Simulation summary

compound	symmetry	system	method	remark	result	experiment
GeSi3O8	P-4	-	HSE06@PBE	-	calculated widest gap in the density of states around EF 7.107 eV; calculated electronic gap between occupied and empty levels 7.107 eV	-
ordered GaSe₀.₅S₀.₅	R3m	-	PBE+D4	-	calculated widest gap in the density of states around EF 1.093 eV; calculated electronic gap between occupied and empty levels 1.093 eV	-
WSSe	-	point defect V(W)× in a sheet, supercell size: 36 atoms	AM05	-	calculated widest gap in the density of states around EF 0.635 eV; calculated electronic gap between occupied and empty levels 0.117 eV	-
Ga5ScN6	R3	neutral N interstitial, 24-atom cell	DFT-PBEsol	doubtful	calculated widest gap in the density of states around EF 0.785 eV	-
Au3PS3	R3c	neutral S-on-P antisite, 28-atom cell	LAK	-	calculated widest gap in the density of states around EF 0.989 eV; calculated electronic gap between occupied and empty levels 0.000 eV	-
ScInGaN₃	Imm2	-2.4% (001) epitaxial strain, {001} in tetragonal indexing	DFT-PBEsol	-	calculated widest gap in the density of states around EF 1.044 eV; calculated electronic gap between occupied and empty levels 1.044 eV	-
GeSi5N8	I-4	-	PBE+D3(BJ)	-	calculated widest gap in the density of states around EF 3.564 eV; calculated electronic gap between occupied and empty levels 3.564 eV	-
BiSb₃Te₆	-	2D sheet	HSE06@PBE	-	calculated widest gap in the density of states around EF 1.103 eV; calculated electronic gap between occupied and empty levels 1.103 eV	-
ordered Sc₀.₅Al₀.₅N	Pna2₁	-	DFT (LDA)	-	calculated widest gap in the density of states around EF 2.894 eV; calculated electronic gap between occupied and empty levels 2.894 eV	-
ordered Mg₀.₄Cd₀.₂Zn₀.₄O	R3m	point defect Mn(Zn) (site 1 of 2), with 16.7% manganese	DFT-PBE	-	calculated widest gap in the density of states around EF 0.402 eV; calculated electronic gap between occupied and empty levels 0.000 eV	-
AlN	Cmc2₁	with +3% equibiaxial strain applied parallel to (101̄0)	DFT-HSE06	-	calculated widest gap in the density of states around EF 5.129 eV; calculated electronic gap between occupied and empty levels 5.129 eV	AlN (phase not stated): band gap 6.08 eV (2 K, strain-free, from free exciton energies)
ordered Mg₀.₅Zn₀.₅O	R3̄m	-	HSE06@PBE	-	calculated widest gap in the density of states around EF 4.468 eV; calculated electronic gap between occupied and empty levels 4.468 eV	Mg0.5Zn0.5O (alloy): band gap 4.5 eV (film)
CuBiSCl₂	Cmcm	point defect As(S), 1 of 6 replaced	PBE+D3(BJ)	doubtful: the moment doesn't fit the electron count, so bands are partly filled on this k-mesh	calculated widest gap in the density of states around EF 0.692 eV; calculated electronic gap between occupied and empty levels 0.000 eV	undoped CuBiSCl2 (Cmcm): band gap 1.44 eV (polycrystal, optical transmission)
InAs	P3m1	point defect N(As), 1 of 18 replaced	DFT-HSE06	-	calculated widest gap in the density of states around EF 0.270 eV; calculated electronic gap between occupied and empty levels 0.270 eV	undoped InAs (phase not stated): band gap 0.36 eV (direct, approximate value)
InGaAlAs₃	Imm2	point defect V(Ga)×, supercell size: 30 atoms	DFT-PBE	-	calculated widest gap in the density of states around EF 0.393 eV; calculated electronic gap between occupied and empty levels 0.000 eV	-
GaAl5N6	Cm	neutral Ga-on-Al antisite (site 2 of 5), 36-atom cell	HSE06@PBE	-	calculated widest gap in the density of states around EF 5.165 eV; calculated electronic gap between occupied and empty levels 5.165 eV	-
ordered AlP₀.₅As₀.₅	Cm	point defect Te(As), -3.6% biaxial strain in the (112̄0) plane (cubic {110}), 25% Te substitution	SCAN	-	calculated widest gap in the density of states around EF 0.606 eV; calculated electronic gap between occupied and empty levels 0.000 eV	-
Ge3Si3N8	R3	-	revTPSS	-	calculated widest gap in the density of states around EF 2.921 eV; calculated electronic gap between occupied and empty levels 2.921 eV	-
tetragonal KNbO₃	-	point defect W(Nb), doped with 25% tungsten and biaxially strained by +2.25% in the (001) plane	DFT (LDA)	-	calculated widest gap in the density of states around EF 1.404 eV; calculated electronic gap between occupied and empty levels 0.000 eV	-
Ge2SbAsTe5	P3m1	-	DFT-HSE06	doubtful: the step to a band edge, which was taken from another method's bands, may not hold here	calculated widest gap in the density of states around EF 0.350 eV; calculated electronic gap between occupied and empty levels 0.350 eV	-
TiSi₃C₄	P3m1	point defect P(C) (site 4 of 4), 1 of 16 replaced	DFT (LDA)	-	calculated widest gap in the density of states around EF 0.975 eV; calculated electronic gap between occupied and empty levels 0.000 eV	-
MoSSe	Pnma	-	HSE06@PBE	-	calculated widest gap in the density of states around EF 1.347 eV; calculated electronic gap between occupied and empty levels 1.347 eV	MoSSe (Janus 1H monolayer, P3m1): optical gap 1.75 eV (monolayer, 77 K, photoluminescence)
BiSbTe₃	-	point defect Si(Sb) in a sheet, biaxial strain ε∥ = +0.8%, Si doping level 25%	DFT-HSE06	-	calculated widest gap in the density of states around EF 0.448 eV; calculated electronic gap between occupied and empty levels 0.000 eV	-
Hf₃S₅Se	P3m1	-	r2SCAN+D3(BJ)	-	calculated widest gap in the density of states around EF 0.923 eV; calculated electronic gap between occupied and empty levels 0.923 eV	Hf3S5Se (alloy, P-3m1): band gap 1.73 eV (300 K, optical absorption edge)
ordered CuGa₀.₅Al₀.₅Se₂	I4̄	point defect Sb(Se), 1 of 16 replaced	AM05	-	calculated widest gap in the density of states around EF 0.515 eV; calculated electronic gap between occupied and empty levels 0.000 eV	undoped CuGa0.5Al0.5Se2 (alloy): band gap 2.21 eV (single crystal, 10 K, from A exciton series, wavelength-modulated reflectivity)
YF₃	Pnma	point defect Ti(Y), with 25% titanium	DFT-PBE	-	calculated widest gap in the density of states around EF 4.243 eV; calculated electronic gap between occupied and empty levels 0.627 eV	-
M'-type YTaO₄	-	-	PBE0@PBE	-	calculated widest gap in the density of states around EF 6.651 eV; calculated electronic gap between occupied and empty levels 6.651 eV	optical gap 5.1 eV (at an unstated temperature, from absorption and luminescence, on a powder)
NbN	I4₁md	-	DFT-r2SCAN	-	calculated widest gap in the density of states around EF 0.534 eV; calculated electronic gap between occupied and empty levels 0.534 eV	NbN (δ, cubic, Fm-3m): band gap 0 eV (a metal, no gap)
Zn6S5Se	P3m1	Cd substituting for Zn (site 2 of 6), 1 in 18	DFT (LDA)	-	calculated widest gap in the density of states around EF 1.235 eV; calculated electronic gap between occupied and empty levels 1.235 eV	-
WMo3Se2Te6	Pm	neutral Se-on-Te antisite (site 1 of 6), 24-atom cell	DFT (LDA)	-	calculated widest gap in the density of states around EF 0.741 eV; calculated electronic gap between occupied and empty levels 0.741 eV	-
GaTe	-	sheet	DFT-HSE06	-	calculated widest gap in the density of states around EF 2.312 eV; calculated electronic gap between occupied and empty levels 2.312 eV	-
Ag₂Se	P2₁2₁2₁	point defect Te(Se), 1 of 8 replaced	B3LYP	doubtful	calculated widest gap in the density of states around EF 0.493 eV; calculated electronic gap between occupied and empty levels 0.493 eV	undoped Ag2Se (P212121): band gap 0.07 eV (approximate)